{"compound": "Co4CrGeSi3Ti3", "space_group": "No. 6", "method": "r2SCAN", "ΔE_f [eV per atom]": -0.61}
{"compound": "FeGeScSe5", "space_group": "No. 36", "method": "r²SCAN+rVV10", "ΔE_f [eV per atom]": -0.79}
{"compound": "As5InPt3", "space_group": "No. 14", "method": "r²SCAN+rVV10", "ΔE_f [eV per atom]": -0.52}
{"compound": "CrHfMn3Ti", "space_group": "No. 166", "method": "r2SCAN", "ΔE_f [eV per atom]": -0.12}
{"compound": "Ge6Ni", "space_group": "No. 164", "method": "r2SCAN", "ΔE_f [eV per atom]": -0.04}
{"compound": "BNb4", "space_group": "No. 26", "method": "r2SCAN", "ΔE_f [eV per atom]": -0.33}
{"compound": "CsICl2", "space_group": "R-3m", "method": "r2SCAN", "ΔE_f [eV per atom]": -1.32, "measured": "formation enthalpy = -511 kJ/mol, or -1.324 eV/atom (powder, reaction calorimetry with aqueous silver nitrate)"}
{"compound": "CMnNb", "space_group": "No. 129", "method": "PBEsol", "ΔE_f [eV per atom]": -0.35}
{"compound": "BaMn2N2", "space_group": "No. 139", "method": "HSE06", "ΔE_f [eV per atom]": -0.49}
{"compound": "Mg2Se4Si", "space_group": "No. 82", "method": "r²SCAN+rVV10", "ΔE_f [eV per atom]": -1.01}
{"compound": "Mg2O4S2", "space_group": "No. 19", "method": "r²SCAN+rVV10", "ΔE_f [eV per atom]": -2.01}
{"compound": "N6ScTa3", "space_group": "No. 14", "method": "r2SCAN", "ΔE_f [eV per atom]": -1.31}
{"compound": "Hf2O3Se", "space_group": "No. 12", "method": "r²SCAN+rVV10", "ΔE_f [eV per atom]": -3.23}
{"compound": "Fe2SbSnTaV", "space_group": "No. 115", "method": "r2SCAN", "ΔE_f [eV per atom]": -0.01}
{"compound": "W4B", "space_group": "Pmmn", "method": "r2SCAN", "ΔE_f [eV per atom]": -0.15}
{"compound": "CsTl3Cd6Te8", "space_group": "P-3m1", "method": "r²SCAN+rVV10", "ΔE_f [eV per atom]": -0.51}